Benchmark for berlinite (AlPO4)

### Electronic dielectric constant
| source | value | notes |
|---|---|---|
| DFT-PBEsol | 2.408 | calculated |
| measured | 2.32 | in the basal plane, optical value quoted from Weber's handbook |

### Bulk modulus
| source | value | notes |
|---|---|---|
| r2SCAN+rVV10 | 37 GPa | calculated |
| measured | 36 GPa | berlinite, single crystal, isothermal, pressure derivative assumed 4, static compression |
| measured | 29.3 GPa | berlinite, single crystal, 298 K, adiabatic |

### Formation energy
| source | value | notes |
|---|---|---|
| SevenNet-l3i5 (machine-learned potential) | -2.657 eV/atom | calculated |
| SevenNet-0 (machine-learned potential) | -2.696 eV/atom | calculated |
| r2SCAN+rVV10 | -2.888 eV/atom | calculated |
| rSCAN | -2.942 eV/atom | calculated |
| PBE+D3(BJ) | -2.592 eV/atom | calculated |
| DFT-PBEsol | -2.727 eV/atom | calculated |
| measured | -1733.4 kJ/mol, or -2.9942 eV/atom | formation enthalpy, berlinite, 298.15 K |
| measured | -1734 kJ/mol, or -2.995 eV/atom | formation enthalpy, 298.15 K, HF solution calorimetry of Juza et al. |
| measured | -1692 kJ/mol, or -2.9227 eV/atom | formation enthalpy, berlinite, 298 K |

### Volume
| source | value | notes |
|---|---|---|
| r2SCAN+rVV10 | 12.55 Å³/atom | calculated |
| SevenNet-0 (machine-learned potential) | 13.78 Å³/atom | calculated |
| PET-OMat-S (machine-learned potential) | 13.7 Å³/atom | calculated |
| PBE+D3(BJ) | 12.59 Å³/atom | calculated |
| SevenNet-l3i5 (machine-learned potential) | 13.78 Å³/atom | calculated |
| DFT-PBEsol | 13.2 Å³/atom | calculated |
| the RPA on the volume (on r2SCAN's orbitals) | 12.9 Å³/atom | calculated |
| rSCAN | 12.88 Å³/atom | calculated |
| measured | 12.86 Å³/atom | diffraction |

### Shear modulus
| source | value | notes |
|---|---|---|
| r2SCAN+rVV10 | 33 GPa | calculated |
| measured | 33 GPa | berlinite, single crystal, 298 K, isotropic average |

### Lattice constant c
| source | value | notes |
|---|---|---|
| DFT-PBEsol | 11.03 Å | calculated |
| measured | 10.918 Å | α-quartz structure, 173 K, diffraction |
| measured | 10.91 Å | berlinite |
| measured | 10.97 Å | berlinite, 298 K, X-ray diffraction |
| measured | 10.94 Å | berlinite (alpha) |